crystal & symmetry & functional & volume [Å³/atom] & measured \\
\hline
AgGaSe$_2$ & Pmn2$_1$, No. 31 & r2SCAN & 25.2 & AgGaSe2 (I-42d): volume 24.42 Å³/atom (diffraction) \\